DFT results

MACE-MPA-0 (machine-learned potential) gives tetragonal CuGdSrO4 (space group I4mm, #107) a cell volume per atom of 12.8 Å3/atom.
DFT (PBEsol) gives a nanosheet of GaBiSe2Te (remark: doubtful) an E_vac − E_CBM of 5.31 eV.
SevenNet-l3i5 (machine-learned potential) predicts that ScInGa2O6 (space group P-3m1) (remark: without LO-TO splitting) has a highest Γ-point phonon frequency of 630 cm^-1.
revPBE predicts that B1 ZnSe has a bulk modulus K of 66 GPa. Experiment gives ZnSe (cubic, F-43m) a bulk modulus of 59.5 GPa (single crystal, 298 K, from single-crystal elastic constants at constant E).
DFT (PBE) gives trigonal WSSe (space group P-3m1, #164) a calculated direct band gap of 1.715 eV. In experiments on WSSe (alloy, P63/mmc), the optical gap is 1.77 eV (1 layer, micro-photoluminescence peak).
r2SCAN+rVV10 predicts that a nanosheet of ScTeCl has a hole effective mass mh* harmonically averaged over directions of 1.640 m_0.
DFT (PBEsol) gives TiTaO4 (space group P-4m2) an a of 3.455 Å, a cell length c of 5.051 Å, a calculated density of 8.065 g/cm3 and a nearest-neighbor distance averaged over all atoms of 1.972 Å.
DFT (PBE) predicts that VNbSe4 (space group Cmmm) has an electronic density of states near the Fermi level (within about 0.2 eV) of 0.783 states/eV per atom, a spin polarization P close to the Fermi level of 46.37 % and a highest spin magnetic moment among all atomic sites of 1.343 μ_B.
GW (G0W0 from PBE) gives tetragonal ordered Sn0.2Si0.8C (space group I-4m2, #119) (+1.5% (001) biaxial strain) a calculated direct band gap of 1.906 eV.
r2SCAN+D3(BJ) gives monoclinic ZnC2S4 (space group P2_1/c, #14) (under uniaxial strain of -1.5% in the [001] direction) a cell volume per atom of 18.3 Å3/atom.
DFT (PBE) gives rhombohedral ordered Ta0.2Nb0.8C (space group R-3m, #166) a formation energy from the elements of -0.62 eV/atom.
PET-OMAD-S (machine-learned potential) gives Hf3NbN4 (space group Cmmm) a bulk modulus K of 255 GPa.